According to r2SCAN-D4, Cu on B in CHA-type silica with 3 Ge has an Eb(N₂) of 71.4 kJ mol⁻¹, an Eb(CO₂) of 43.4 kJ mol⁻¹, a density ρ of 1.97 g/cm³ and a diameter of the largest sphere that can pass through the pores of 3.2 angstrom.
At the DFT code (PBEsol) level, Si: silicon with 1 Au, 2 C and 2 H added, and 2 Si removed, structure 77cda6 shows an energy change from the start of 0.69 eV.
At the HSE level, barium copper telluride (BaCu₂Te₂) (space group I4/mmm, no. 139) shows a calculated min. direct gap of 0.77 eV.
At the PBE barriers and bonds in kinetic Monte Carlo level, Pd-on-Pd(100) growth (strain +2%, substrate temperature 450 K, deposition rate 0.2 ML/s) shows a decimal logarithm of the island density per square centimetre of 12.59 and an exposed seed area fraction after 1 ML of deposition of 9.17 %.
At the r²SCAN level, Ca2 Cl6 Se3 Sr4 (space group P31m, no. 157) shows a hole self-trapping energy of 0.43 eV, a single-particle level of the hole polaron measured from the VBM of 1.51 eV and an energy barrier for small-polaron hopping of holes of 0.15 eV.
According to VASP (PBE), the (111) silicon face of cubic (3C) SiC with a mixed 2:1 CN/CH₃ termination has an energy change upon grafting of 0.455 eV per site, an ionization potential of 8.97 eV and an electron affinity of 7.62 eV.
According to r2SCAN+rVV10, Cs2TiCl6 (space group Fm-3m) has a mean atomic volume of 29.0 Å³/atom. In the lab, it shows a volume of 29.64 Å³/atom (diffraction).
According to BEEF-vdW, MgRhIn2 (space group Fm-3m) has a formation energy per atom of -0.15 eV/atom.
According to VASP (RPBE), Cu3Pt/Ir(111), 25 °C, 1000 Pa (remark: counted from water less hydrogen) has a ΔE_O of 0.94 eV.
According to r2SCAN+rVV10, wurtzite BeO (space group P6₃mc, no. 186) has a formation energy per atom of -3.02 eV/atom. When it is measured, the formation enthalpy is -145.4 kcal/mol (α, 298 K).
At the GGA-PBE level, LiReIr₂ intermetallic (space group P6̄m2, no. 187) shows a density ρ of 16.63 g/cm³, a signed distance to the hull of all other phases (positive above) of 54 meV per atom, a crystal binding energy relative to isolated atoms of 6.20 eV/atom and a density of states at the Fermi level of 0.62 per eV per atom.
At the RPBE level, a (101̄1) slab of lanthanum copper germanide (LaCuGe) (space group P6̄m2, no. 187) shows a C adsorption energy (RPBE) of 2.47 eV.
At the the study of doping limits (r2SCAN, against HSE06's band edges) level, chalcopyrite CdSiAs2 (space group I-42d) shows a p-type pinning energy relative to the VBM of -0.35 eV and an n-type pinning energy below the CBM of 0.03 eV.
At the HSE level, magnesium titanium fluoride (MgTiF₆) (space group R3̄, no. 148) shows a calculated min. direct gap of 7.05 eV.
According to r²SCAN, oxygen in an interstitial position in Ge1 Te1 Ti1 (space group P4/nmm, no. 129) has an interstitial oxygen binding energy of 1.64 eV, a change in cell volume induced by one extra oxygen atom of 36.3 Å^3 and a change in total magnetization of the cell upon insertion of one O atom of 0.00 μ_B.
According to r²SCAN, Rh2Ir2Pd (space group I4/mmm) has a calculated band gap of 0.00 eV.
At the r2SCAN+rVV10 level, Na₂Ti₈Os₅Rh₄ intermetallic (space group I4/mmm, no. 139) shows a density ρ of 9.94 g/cm³, a signed distance to the hull of all other phases (positive above) of 43 meV per atom, a crystal binding energy relative to isolated atoms of 6.36 eV/atom and a density of states at the Fermi level of 0.29 per eV per atom.
According to r²SCAN, potassium zinc beryllium oxide (K₂Zn₂BeO₄) (space group P1̄, no. 2) has a magnetic moment of 0.00 μB per atom.
At the r²SCAN level, gadolinium copper oxide (GdCuO₂) (space group R3̄m, no. 166) shows a magnetic moment of 0.00 μB per atom.
According to GGA-PBEsol, Hf₂PdZn₂ intermetallic (space group I4/mmm, no. 139) has a mean atomic volume of 16.6 Å³/atom.
According to r2SCAN+rVV10, ytterbium uranium oxide (YbUO₄) (space group R3̄m, no. 166) has a magnetic moment of 0.00 μB per atom.
At the r²SCAN level, Co4P6N12S (space group I-43m) shows a shear modulus of 82 GPa and a modulus of elasticity in tension of 211 GPa.
According to r²SCAN, O5 Sb1 Ta1 (space group P1̄, no. 2) has a calculated band gap of 3.36 eV.
At the r2SCAN+rVV10 level, rubidium thallium arsenide (Rb₃TlAs₂) (space group Ibam, no. 72) shows a magnetic moment of 0.00 μB per atom.
According to our DFT code (r2SCAN), a 4H-SiC crystal grown in hydrogen (10^−1 bar, 1350 °C, anion share 0.6) with Al incorporated at 10^18.1 cm⁻³ (remark: hydrogen from H2 or its compound with the anion, whichever gives it the lower chemical potential; an upper limit) has a log₁₀ of the concentration of compensating charges in cm⁻³ of 12.
According to GGA-PBE, zirconium palladium hydride (Zr₂PdH₂) (space group I4/mmm, no. 139) has a density ρ of 7.42 g/cm³, a crystal binding energy relative to isolated atoms of 4.69 eV/atom and a density of states at the Fermi level of 0.63 per eV per atom.
According to GGA-PBE, a (100) slab of Th₃Ir intermetallic (space group Pm3̄m, no. 221) (remark: perhaps lowered by a distortion) has a specific surface energy of 0.26 J m⁻².
According to HSE06+D3, I2 S2 Ta1 (space group C2/m, no. 12) has a calculated min. direct gap of 2.29 eV, a density ρ of 6.18 g/cm³ and a signed distance to the hull of all other phases (positive above) of 21 meV per atom.
According to HSE, C1 Na4 O4 (space group C2/c, no. 15) has a calculated band gap of 4.89 eV.
According to optB86b-vdW, a (001) slab of copper cadmium iodide (Cu₂CdI₄) (space group I4̄2m, no. 121) has a specific surface energy of 0.31 J m⁻².
According to r2SCAN+D4, HfZrTe2O8 (space group P21) has a magnetic moment of 0.00 μB per atom.
According to the study of doping limits (r2SCAN, against HSE06's band edges), Cu2ZrCl6 (space group C2) has a p-type pinning energy relative to the VBM of 0.82 eV and an n-type pinning energy below the CBM of 1.75 eV.